According to rev-vdW-DF2, Co2FeSi (space group Fm-3m) has a lattice constant a of 5.594 Å. In the lab, Co2FeSi (Fm-3m) shows a = 5.66 Å (L2_1, single crystal, Laue diffraction). According to diffusion Monte Carlo, barite-type lead sulphate (structure relaxed at the r²SCAN level) has a crystal cohesive energy of 4.41 eV per atom. Measurements on PbSO4 (Pnma) find a cohesive energy of 4.1291 eV per atom (298.15 K, atomisation enthalpy at 298 K). According to r²SCAN, Ba3V4O13 (space group C2/c, monoclinic) (r2SCAN+rVV10 optimized structure) has an electronic dielectric constant of 3.38. At the PBE0 level, Tl-2212 (Tl2212) shows a Cu spin magnetic moment m_s of 0.65 μ_B. At the r2SCAN+rVV10 level, Na2SrGeS4 (space group R3c, rhombohedral) shows a lattice constant a of 23.481 Å and a c-axis lattice parameter of 6.912 Å. When it is measured, a = 23.543, c = 6.946 Å (296 K, diffraction). According to HSEsol, Ba2GaSe4 (space group P21/c, monoclinic) has a mean atomic volume of 29.9 Å3/atom. At the vdW-DF3-opt2 level, ScNi (space group Pm-3m, cubic) shows a mean atomic volume of 15.4 Å3/atom. When ScNi (Pm-3m) is measured, the volume is 15.94 Å³/atom (diffraction). According to r²SCAN, lanthanum orthophosphate (space group P21/c, monoclinic) has a crystal cohesive energy of 6.41 eV per atom.